| Formula | Space group | Case | Method | Remark | Result | observed |
|---|---|---|---|---|---|---|
| Ni2FeMnP2 | Pmn21 | +2% biaxial strain in the (001) plane | PET-OMat-S (machine-learned potential) | - | volume per atom 11 Å³ per atom | - |
| CdPtLu4 | F-43m | - | DFT (PBEsol) | - | density 11.72 g/cm³; average nearest-neighbor distance 2.904 Å; a 13.17 Å; mean distance between the platinum site and the 6 closest atoms 2.765 Å | a = 13.34 Å (Guinier powder X-ray diffraction) |
| TiSnSr3O7 | I4mm | - | DFT (PBE) | - | calculated lowest direct bandgap 2.214 eV | - |
| AlN | F-43m | - | TPSS | - | calculated bandgap energy 3.3 eV | band gap 5.4 eV (zincblende, 0 K) |
| B1 LaSe | - | - | MS2 | without LO-TO splitting | highest phonon wavenumber at q = 0 (without LO–TO splitting) 184 cm^-1 | - |
| Bi2Se3 | Pnma | - | PBE+D3(BJ) | - | m_e* 0.26 m_e | Bi2Se3 (trigonal, R-3m): electron mass 0.15 m_e (density-of-states) |
| Pb4HgSnTe6 | P-3m1 | - | DFT (PBEsol) | doubtful: it includes the strain energy of another functional's geometry | ΔH_f -0.3 eV atom⁻¹ | - |
| wurtzite CuI | - | - | DFT (PBEsol) | - | volume per atom 26 Å³ per atom | volume 28.51 Å³/atom (diffraction) |
| Hg3NiO4 | P63mc | - | PBE+U | - | max. atomic spin moment m_s 1.920 Bohr magnetons | - |
| GaAl5P6 | P31m | - | vdW-DF-C09 | doubtful: it includes the strain energy of another functional's geometry | ΔH_f -0.6 eV atom⁻¹ | - |
| MoW3S2Se6 | Pm | - | DFT (LDA) | - | calculated lowest direct bandgap 1.107 eV | - |
| SnGa2Co6Mn3 | P-3m1 | -3.6% uniaxial strain along [0001] | DFT (PBEsol) | - | a 4.077 Å; lattice constant c 9.586 Å; density 9.345 g/cm³; average nearest-neighbor distance 2.354 Å; minimum first-shell distance around Mn 2.319 Å; longest Mn bond length in the first coordination shell 2.878 Å | - |
| ordered Ge0.2Si0.8C | R3m | +3% biaxial strain in the (0001) plane, other dimensions held | DFT (PBE) | - | directionally averaged hole effective mass (harmonic mean) 0.528 m_e; strain energy E_s 31.66 meV/atom; avg. in-plane stress (+ = tension) 14.69 GPa | - |
| Al5Ni | R-3c | - | MACE-MPA-0 (machine-learned potential) | - | modulus of rigidity (Hill average) 20.42 GPa; E_VRH 57.21 GPa; C11 135.7 GPa; C12 83.73 GPa; C13 80.67 GPa; C33 110.6 GPa | - |
| Sn3Si4Ge7 | R3m | R3m order with 14% unlike pairs | AM05 | - | volume per atom 25 Å³ per atom | - |
| Ni2PdPtGe4 | Pm | +1.5% biaxial strain in the (001) plane | BLYP | - | DOS near E_F (about ±0.2 eV) 0.296 states/eV per atom | - |
| ordered Cd0.5Zn0.5Cl2 | - | two-dimensional structure | rev-vdW-DF2 | - | valence band maximum below the vacuum level 8.1 eV | - |
| Cu3Co3FeW | P-4m2 | - | DFT (PBEsol) | - | volume per atom 11 Å³ per atom | - |
| Zn2Mg2S2SeTe | P1 | - | DFT (PBE) | - | m_e* 0.18 m_e | - |
| Ca3Ag3P2Bi | P-6 | - | DFT (PBE) | - | volume per atom 22 Å³ per atom | - |
| NbHf2TiO8 | Cmm2 | - | PET-OMat-S (machine-learned potential) | without LO-TO splitting | highest phonon wavenumber at q = 0 (without LO–TO splitting) 724 cm^-1 | - |
| ordered Ta0.5Nb0.5C | P4/mmm | - | DFT (PBEsol) | - | a 3.145 Å; lattice constant c 4.441 Å; density 11.26 g/cm³; average nearest-neighbor distance 2.221 Å | - |
| ReTe2 | Pa-3 | - | DFT (PBEsol) | - | magnetic moment 0.3 Bohr magnetons per atom | - |
| MgSnN2 | R3m | at 10 GPa | SCAN | - | volume per atom 13 Å³ per atom | - |
| C | - | two-dimensional structure | PET-OMat-S (machine-learned potential) | without LO-TO splitting | highest phonon wavenumber at q = 0 (without LO–TO splitting) 1554 cm^-1 | - |
| CoNiPI | P3m1 | on the lattice of CoNiPBr | DFT (PBE) | - | DOS near E_F (about ±0.2 eV) 0.698 states/eV per atom; average Fermi velocity 3.182 10⁵ m/s; spin polarisation in the vicinity of the Fermi level -8.95 %; max. atomic spin moment m_s 1.489 Bohr magnetons | - |
| CrN | P-6m2 | - | DFT (PBE) | - | compression modulus 355 GPa | CrN (Pnma): bulk modulus 262 GPa (powder, 295 K, synchrotron XRD in a diamond-anvil cell) |
| CdY2S4 | I-42d | - | PET-OMAD-S (machine-learned potential) | - | ΔH_f -1.7 eV atom⁻¹ | - |
| Ti2ZrHfO8 | Pmm2 | - | r²SCAN+D3(BJ)-ATM | - | m_e* 0.79 m_e | - |
| hexagonal MgRbF3 | P63/mmc | -1.2% biaxial strain in the (0001) plane | PBE0@PBE | - | calculated bandgap energy 10.2 eV | - |
| Ta3N5 | Cmcm | -2.4% biaxial strain in the (001) plane | CHGNet 0.3.0+D3(BJ) (machine-learned potential) | - | strain energy E_s 17.07 meV/atom; avg. in-plane stress (+ = tension) -8.803 GPa | - |
| ordered Al0.5Ga0.5Bi | P4/mmm | - | r²SCAN+SOC | - | DOS near E_F (about ±0.2 eV) 0.520 states/eV per atom | - |